Compound; Symmetry; Case; Theory; Remark; Result; experimental value
AlScYN3; Imm2, #44; -; PBEsol; -; hole effective mass (harmonic mean over directions) 0.392 m₀; -
NbZrCN; P4/mmm, #123; -; r2SCAN+rVV10; -; "density of states within about 0.2 eV of the Fermi energy 0.346 states/eV per atom; average Fermi velocity 8.212 10⁵ m/s"; -
CrW2O9; Cmmm, #65; -; PBE; -; average volume per atom 14.5 Å³ per atom; -
TiNi2Ag; Fm-3m; -; EAM (force field); -; min. optical phonon freq. at Γ (imag. as negative) 172.4 cm^-1; -
BiHg2I; R3m, #160; -; PET-MAD-S 1.6 (machine-learned potential); without LO-TO splitting; ω_max(Γ) 127 cm^-1; -
Sb4Ga2Se6Te3; -; atomically thin sheet, under an in-plane biaxial strain of +4%; PBE+D3; -; theoretical VBM–CBM gap 0.56 eV; -
Cr3Si-type Nb3Sb; -; (001) biaxial strain, ε = -2.4%; AM05; -; "strain-induced change in total energy 27.76 meV atom⁻¹; average in-plane stress (tensile positive) -10.56 GPa"; -
As4S4TeSe; Imm2; -3% uniaxial strain along [100]; r2SCAN+D3(BJ); -; average volume per atom 27.4 Å³ per atom; -
Al10FeTa; P312, #149; -; PBEsol; -; average volume per atom 15.1 Å³ per atom; -
h-BN; P6_3/mmc, #194; -1% [11-20] uniaxial strain; rev-vdW-DF2; -; "unit cell dimension a 2.508 Å; length of lattice vector c 6.544 Å; theoretical density 2.327 g/cm³; mean nearest-neighbor separation 1.441 Å; shortest B–neighbor distance in the first coordination shell 1.441 Å; d_max from B to its first coordination shell 1.449 Å"; "unstrained BN (P63/mmc): a = 2.504, c = 6.66 Å; unstrained BN (h-BN, P63/mmc): density 2.27 g/cm³"
HgMg3S4; P3m1, #156; constrained to the Cd3HgS4 lattice; PBEsol; -; hole effective mass (harmonic mean over directions) 0.417 m₀; -
InTe; Immm; -; PBE; -; average volume per atom 30.5 Å³ per atom; InTe (Fm-3m): volume 29.22 Å³/atom (diffraction)
rocksalt InN; Fm-3m, #225; -; PBEsol; -; "Hill shear modulus 104.8 GPa; VRH Young's modulus 263.2 GPa; c11 287.8 GPa; c12 124.9 GPa; c44 124.1 GPa"; -
FeCo; C2/m, #12; +3% [010] uniaxial strain; SevenNet-0 (machine-learned potential); -; average volume per atom 11.5 Å³ per atom; unstrained FeCo (Pm-3m): volume 11.66 Å³/atom (diffraction)
bcc In; -; -; BLYP; -; "density of states within about 0.2 eV of the Fermi energy 0.534 states/eV per atom; average Fermi velocity 11.96 10⁵ m/s; Hill shear modulus 2.39 GPa; VRH Young's modulus 6.92 GPa; c11 24.38 GPa; c12 22.00 GPa"; "In (A6, I4/mmm): shear modulus 3.68 GPa; In (I4/mmm): Young's modulus 10.8 GPa (annealed)"
PbCdS2; I4/mcm; at 1.5 GPa; r²SCAN; -; theoretical lowest direct band-gap energy E_dir 0.324 eV; -